[GGA-PBEsol] SnWO5 [Pm, monoclinic], -0.5% biaxial strain in the (001) plane: a = 3.776 Å, b lattice parameter = 3.759 Å, lattice parameter c = 6.729 Å, ρ_calc = 6.707 g/cc, average nearest-neighbour interatomic distance = 1.896 Å, shortest bond length from O to its first coordination sphere = 1.798 Å
[PBE+U] Ba2Fe3O5 [P2/m]: a = 4.136 Å, b lattice parameter = 3.856 Å, lattice parameter c = 10.36 Å, β (conventional cell) = 101.5 degrees
[rev-vdW-DF2] WMoSTe3 [P3m1, trigonal]: a = 3.441 Å, lattice parameter c = 13.62 Å, ρ_calc = 8.264 g/cc, average nearest-neighbour interatomic distance = 2.636 Å
[GGA-PBE] Fe7Co [C2/m, monoclinic], -1.5% uniaxial strain along [001]: a = 4.926 Å, b lattice parameter = 16.15 Å, lattice parameter c = 2.425 Å, ρ_calc = 8.201 g/cc, average nearest-neighbour interatomic distance = 2.425 Å, shortest bond length from Co to its first coordination sphere = 2.425 Å
[rVV10] HfSSe [P3m1, trigonal]: a = 3.730 Å, lattice parameter c = 6.031 Å, ρ_calc = 6.616 g/cc, average nearest-neighbour interatomic distance = 2.614 Å
[GGA-PBE] Co2RuO4 [Imma, orthorhombic], +2% uniaxial strain along [010]: a = 5.530 Å, b lattice parameter = 6.076 Å, lattice parameter c = 8.561 Å, ρ_calc = 6.533 g/cc, average nearest-neighbour interatomic distance = 1.951 Å, shortest bond length from Co to its first coordination sphere = 1.933 Å
[GGA-PBEsol] PbTi2SnS6 [P4/mmm, tetragonal]: a = 4.692 Å, lattice parameter c = 9.391 Å, ρ_calc = 4.932 g/cc, average nearest-neighbour interatomic distance = 2.537 Å
[GGA-PBEsol] CuZr [Pm-3m, cubic]: a = 3.227 Å, ρ_calc = 7.650 g/cc, average nearest-neighbour interatomic distance = 2.794 Å, shortest bond length from Cu to its first coordination sphere = 2.794 Å, longest Cu bond length in the first coordination shell = 2.794 Å; vs experimental value: a = 3.256 Å (reference value quoted for comparison with XRD); CuZr (amorphous): density = 7.404 g/cm³
[GGA-PBEsol] CdZnTe2 [P3m1]: a = 4.424 Å, lattice parameter c = 7.326 Å, ρ_calc = 5.790 g/cc, average nearest-neighbour interatomic distance = 2.681 Å
[GGA-PBEsol] Ni3In2PBr [R3m]: a = 5.361 Å, lattice parameter c = 13.78 Å, ρ_calc = 7.501 g/cc, average nearest-neighbour interatomic distance = 2.328 Å, shortest bond length from Br to its first coordination sphere = 2.353 Å, longest Br bond length in the first coordination shell = 2.353 Å
[GGA-PBEsol] K2TaNbO6 [Amm2, orthorhombic], +1.5% biaxial strain in the (001) plane: a = 4.041 Å, b lattice parameter = 8.084 Å, lattice parameter c = 7.947 Å, ρ_calc = 5.731 g/cc, average nearest-neighbour interatomic distance = 2.152 Å, shortest bond length from Nb to its first coordination sphere = 1.945 Å
[rev-vdW-DF2] WMoSe3Te [P3m1], -1.5% uniaxial strain along [11-20]: a = 3.355 Å, lattice parameter c = 13.33 Å, ρ_calc = 8.307 g/cc, average nearest-neighbour interatomic distance = 2.571 Å, shortest bond length from Te to its first coordination sphere = 2.714 Å, longest Te bond length in the first coordination shell = 2.725 Å